{"formula": "CdZnSn2O6", "sg": "R3", "xc": "MACE-MPA-0 (machine-learned potential)", "elastic constant C44 [GPa]": 17.77, "Poisson's ratio (Hill average)": 0.374, "longitudinal speed of sound in a polycrystal [km/s]": 5.129, "transverse speed of sound in a polycrystal [km/s]": 2.303, "elastic Debye temperature [K]": 331.9}
{"formula": "HfZrTi2Si4", "sg": "Pm", "case": "+1.2% biaxial strain in the (001) plane", "xc": "revTPSS", "density of states within about 0.2 eV of the Fermi level [states/eV per atom]": 0.274}
{"formula": "CrPtTe4", "sg": "P2/m", "case": "under 4 GPa", "xc": "rev-vdW-DF2", "volume [Å³ per atom]": 23.9}
{"formula": "CdS", "sg": "P63/mmc", "xc": "DFT-PBE", "volume [Å³ per atom]": 21.1, "experiment": "CdS (F-43m): volume 24.81 Å³/atom (diffraction)"}